Mo6 W1 (C2/m), (110) surface, 8.7 Å film by GGA-PBE → mean nearest-neighbour distance 2.608 Å, extent of the slab's atomic coordinates along the surface normal 7.645 Å, smallest interatomic separation 2.517 Å
delta-SnAu by PET-MAD-S 1.6 (machine-learned potential) → average volume per atom 23.0 A^3/atom; vs experiment: volume 22.35 Å³/atom (diffraction)
W3Mo2 (C2/m), (110) surface, 4.2 Å film by PBE+rVV10L → workfunction 4.36 eV
Cu1 Fe1 O3 Sr1 (Amm2) by rigid-ion Morse (force field) (remark: doubtful: it relaxed to a cell whose proportions differ from the given one's by over 8%; without LO-TO splitting) → ω_max(Γ) 686 cm^-1
CoCu3 (R-3m), (11-20) surface, 6.2 Å film by GGA-PBEsol → surface formation energy 2.13 J m⁻²
ordered W0.5Mo0.5 (Imma), (001) surface, 13.5 Å film by GGA-PBE → workfunction 4.67 eV
Al5GaN6 (P31m), (10-10) surface, 4.7 Å film by r²SCAN → mean nearest-neighbour distance 1.822 Å, extent of the slab's atomic coordinates along the surface normal 3.209 Å, smallest interatomic separation 1.785 Å
Fe3Co5Pt2 (P4/mmm), Ga substituting for Co (8-fold site), 1 in 20 by GGA-PBE → near-Fermi-level density of states (DOS, window half-width ≈ 0.4 eV) 0.870 states/eV per atom, spin polarization ratio near the Fermi energy -55.85 %, total spin magnetic moment of the cell 69.11 μ_B, largest atomic spin magnetic moment 2.740 μ_B
Ge4 Nb1 O16 Ti2 Zr1 (I222) by GGA-PBEsol → net magnetic moment μ 0.01 μB/atom
C1 N3 Nb2 Ti2 (I4/mmm) by PET-MAD-S 1.6 (machine-learned potential) → transverse elastic wave velocity in the polycrystal 4.462 km s⁻¹, elastic-constant Debye temperature TD 678.9 K
Na2BaMgP2O8 (P-3) by GGA-PBE → total (electronic + ionic) dielectric constant 11.1
Al5PAs4 (Cm), (010) surface, 8.0 Å film by HSE06@PBE → computed electronic band gap 1.84 eV
orthorhombic strontium hafnate (Pnma), V_{Sr}^{×} center, 40-atom cell by r²SCAN → total spin magnetic moment of the cell 2 μ_B, largest atomic spin magnetic moment 0.186 μ_B
Al2 Co1 Ru1 (P4/mmm) by GGA-PBEsol → average volume per atom 12.3 A^3/atom
ordered Mg0.4Zn0.6Te (R3m), P_{Te} center (site 4 of 5), 1 in 20 by PBE+D3(BJ) → computed largest eigenvalue gap in the neighborhood of the Fermi level 1.508 eV, computed HOMO-LUMO gap 0.000 eV
TiCo2Be (Fm-3m), (110) surface, 5.9 Å film by GGA-PBE → mean nearest-neighbour distance 2.354 Å, extent of the slab's atomic coordinates along the surface normal 4.075 Å, smallest interatomic separation 2.303 Å
rock-salt PbSe (Fm-3m), (110) surface, 11.0 Å film by SevenNet-0 (machine-learned potential) → surface formation energy 0.33 J m⁻²
alpha-Al2O3 (R-3c), (0001) surface, 4.4 Å film by GGA-PBE → surface formation energy 1.66 J m⁻²; vs experiment: Al2O3 (R-3c): mean surface energy 1 J/m² (from equilibrium with liquid nickel, sessile drop)
RbC8 (P6/mmm), (10-10) surface, 12.8 Å film by LDA → surface formation energy 3.04 J m⁻²
Al6 Ni3 Pt1 Ru2 (Cm) by PET-OMat-S (machine-learned potential) → isotropic shear modulus μ (Hill approximation) 74.25 GPa, modulus of elasticity (Hill average) 195.1 GPa, highest zone-center phonon frequency of the computed cell 373.7 cm^-1, E_mix (ref. RuNi2Al3 and RuPt2Al3, both Cmmm) 3.158 meV/atom, Poisson's ratio (Hill) 0.314, vL (polycrystal) 5.911 km s⁻¹
GeSb2Se2Te2 (R-3m), As substituting for Se, 1 in 8 by GGA-PBEsol → unit cell dimension a 4.096 Å, lattice parameter c 37.93 Å, average bond length at the dopant site (6 nearest neighbors) 2.871 Å, change in average atomic volume -0.560 %
Ag2 Cu1 Sn1 (Pmn21), (100) surface, 4.6 Å film by r²SCAN (remark: doubtful: it includes the strain energy of another functional's geometry) → surface formation energy 0.71 J m⁻²
ordered W0.5Mo0.5Ge0.25Si1.75 (Pm), V_{Si}^{×} center (site 7 of 7), 24-atom cell by GGA-PBEsol → average outward displacement of the defect's nearest neighbors -0.023 Å, maximum host-atom displacement Δr_max 0.136 Å
CoNi3 (I4/mmm), (100) surface, 3.5 Å film by PET-OMat-S (machine-learned potential) → surface formation energy 2.39 J m⁻²
C6 Yb1 (P63/mmc), V_{Yb}^{×} center, 56-atom cell, C-rich by PET-OMat-S (machine-learned potential) → defect formation enthalpy ΔHf -0.51 eV
molybdenum trioxide (P4/nmm) by GGA-PBE (remark: doubtful) → elastic constant C44 35.08 GPa, Poisson's ratio (Hill) 0.200, vL (polycrystal) 6.223 km s⁻¹, transverse elastic wave velocity in the polycrystal 3.812 km s⁻¹, elastic-constant Debye temperature TD 511.0 K; vs experiment: MoO3 (Pnma): Debye temperature 340 K (calorimetric, specific heat)
ordered Ti2In0.5Al0.5C (P-6m2), Zn_{Al} center, 1 in 4 by LDA → near-Fermi-level density of states (DOS, window half-width ≈ 0.4 eV) 0.420 states/eV per atom
β-gallium selenide, nanosheet, 1 layer by PBEsol+D3 → ionization energy 5.76 eV; vs experiment: GaSe (P-6m2): ionisation energy 5.4 eV (ultraviolet photoemission in ultrahigh vacuum)
gallium telluride, V_{Ga}^{×} center (site 3 of 3) in a sheet, 36-atom cell by GGA-PBE → workfunction 5.07 eV
Ag3Ge (P-6m2), (11-20) surface, 4.3 Å film by GGA-PBE → workfunction 4.35 eV
Ga3Al2As4Sb (Imm2), (010) surface, 8.3 Å film by GGA-PBE → conduction band minimum below the vacuum level 3.98 eV
rock-salt BaTe (Fm-3m), (110) surface, 19.7 Å film by GGA-PBE (remark: doubtful: it includes the strain energy of another functional's geometry) → surface formation energy 0.50 J m⁻²